With DFT (PBE), we obtain for tetragonal zirconium dioxide a calculated lowest direct bandgap of 4.115 eV. Experimentally, ZrO2 (tetragonal, P42/nmc) has a smallest direct gap of 5.87 eV (film, nanostructure, 5 nm layers in Al2O3 nanolaminate, Al2O3 absorption subtracted, optical transmission and reflection).
Calculations on NaLaHf2O6 (space group Fm-3m, #225) with DFT (PBEsol) yield a calculated lowest direct bandgap of 2.745 eV.
With PBE+D3(BJ), we obtain for Sb2STe2 (space group R3m, #160) ((0001)-plane biaxial strain: +0.5%) a calculated lowest direct bandgap of 0.405 eV.
Calculations on BaAgTeF (space group P4/nmm, #129) with PBE0 yield a calculated lowest direct bandgap of 3.223 eV.
With GW (G0W0@PBE), we obtain for ordered W0.5Mo0.5STe (space group P3m1, #156) a calculated lowest direct bandgap of 1.781 eV.
With r2SCAN meta-GGA, we obtain for AlBN2 (space group P-6m2, #187) (under an applied pressure of 6 GPa) a calculated lowest direct bandgap of 2.562 eV.
Calculations on rutile tin dioxide ((001)-plane biaxial strain: +1.5%) with GW (G0W0@PBE) yield a calculated lowest direct bandgap of 1.813 eV. In the lab, unstrained SnO2 (tetragonal, P42/mnm) shows a band gap of 3.54 eV (300 K).
Calculations on cubic STO ((001) in-plane biaxial strain of +1.6%, no out-of-plane cell relaxation) with GW (G0W0@PBE) yield a calculated lowest direct bandgap of 3.441 eV. Experimentally, unstrained SrTiO3 (perovskite, Pm-3m) has a smallest direct gap of 3.75 eV (ellipsometry).
With DFT (PBEsol), we obtain for ordered In0.5Al0.5N (space group P-6m2, #187) a calculated lowest direct bandgap of 1.289 eV. When In0.5Al0.5N (alloy, wurtzite, P63mc) is measured, the optical gap is 2.56 eV (film, sputtered on sapphire, degenerate n-type 10^20-10^21 cm-3, Burstein-Moss shifted).
Calculations on ordered HgS0.5Se0.5 (space group P3m1, #156) (+1% uniaxial strain parallel to [0001]) with PBE0 yield a calculated lowest direct bandgap of 0.517 eV.
Calculations on HfSi5N8 (space group Pm) with HSE06@PBE yield a calculated lowest direct bandgap of 4.343 eV.
With DFT (PBEsol), we obtain for hexagonal cesium cadmium bromide (applied [11-20]–[1-100] shear of +3.6%) a calculated lowest direct bandgap of 2.752 eV. In experiments on unstrained CsCdBr3 (P63/mmc), the optical gap is 4.1 eV (experimental value quoted from earlier work).
Calculations on ordered In0.5Al0.5P (space group P3m1, #156) with GW (G0W0@LDA) yield a calculated lowest direct bandgap of 2.333 eV. As measured, In0.5Al0.5P (alloy, F-43m) has a smallest direct gap of 2.61 eV (film, 6e+17 carriers per cm³, p-type cladding layer in laser structure, photoreflectance).
Calculations on magnesium titanate (space group R3m, #160) with mBJ yield a calculated lowest direct bandgap of 4.545 eV. Experimentally, MgTiO3 (R-3) has a band gap of 3.7 eV (298 K).
With HSE06@PBE, we obtain for ordered In0.5Ga0.5AlO3 (space group Cm, #8) a calculated lowest direct bandgap of 3.814 eV.
Calculations on Hf2SnSiO8 (space group Cmm2) (-0.75% biaxial strain in the (010) plane) with DFT (PBE) yield a calculated lowest direct bandgap of 2.845 eV.
Calculations on Ba2ZrPbO6 (space group P4/mmm, #123) with HSE06@PBE yield a calculated lowest direct bandgap of 3.100 eV.
Calculations on Sb2Se3 (space group Pnma) (+1.5% uniaxial strain along [010]) with HSE06@PBE yield a calculated lowest direct bandgap of 1.214 eV. In the lab, unstrained Sb2Se3 (orthorhombic, Pnma) shows a smallest direct gap of 1.17 eV (298 K).
With DFT-LDA, we obtain for indium(III) sulfide (space group Imm2, #44) a calculated lowest direct bandgap of 0.695 eV. Experiment gives In2S3 (β, tetragonal, spinel type, I41/amd) a smallest direct gap of 2.03 eV.
Calculations on ScZnAlO4 (space group R3m, #160) ((0001) in-plane biaxial strain of -3%, no out-of-plane cell relaxation) with HSE06+D3(BJ)-ATM yield a calculated lowest direct bandgap of 5.331 eV.
With r2SCAN+D3(BJ), we obtain for SrPbBr4 (space group P4/nmm) a calculated lowest direct bandgap of 3.294 eV.
With GFN1-xTB (tight binding), we obtain for ordered W0.75Mo0.25Se2 (space group P-6m2, #187) (under an applied pressure of 8 GPa) a calculated lowest direct bandgap of 1.594 eV.
With HSE06 hybrid DFT, we obtain for BaPbHf2O6 (space group Pmm2, #25) a calculated lowest direct bandgap of 5.041 eV.
With GW (G0W0@PBE), we obtain for ordered GaTe0.5Se0.5 (space group P3m1, #156) a calculated lowest direct bandgap of 0.952 eV. In the lab, GaTe0.5Se0.5 (alloy, monoclinic, C2/m) shows a band gap of 1.8 eV (nanostructure, photoluminescence).
With PBE0@PBE, we obtain for Cs3Cl2Br (space group P-3m1, #164) a calculated lowest direct bandgap of 6.699 eV.
With DFT (PBE), we obtain for ordered KTa0.5Nb0.5O3 (space group P4/mmm, #123) ((110) in-plane biaxial strain of +1%, no out-of-plane cell relaxation) a calculated lowest direct bandgap of 1.952 eV.
With HSE06@PBE, we obtain for Li2MgSi2O6 (space group R-3) a calculated lowest direct bandgap of 5.577 eV.
Calculations on GaScO3 (space group R-3, #148) (cell parameters taken from GaAlO3) with HSEsol yield a calculated lowest direct bandgap of 6.838 eV.
With HSE06 hybrid DFT, we obtain for ordered ScGa0.5Al0.5O3 (space group P-6m2, #187) (-1.6% uniaxial strain parallel to [0001]) a calculated lowest direct bandgap of 5.283 eV.
Calculations on GaScBN3 (space group P3m1, #156) (cell parameters taken from GaAlBN3) with B3LYP yield a calculated lowest direct bandgap of 4.614 eV.
With DFT (PBEsol), we obtain for mercuric sulfate (space group Pmn21, #31) a calculated lowest direct bandgap of 1.442 eV.
Calculations on bulk Janus 3R-MoSSe ((0001) in-plane biaxial strain of +2%, no out-of-plane cell relaxation) with PBE+D3(BJ) yield a calculated lowest direct bandgap of 1.449 eV.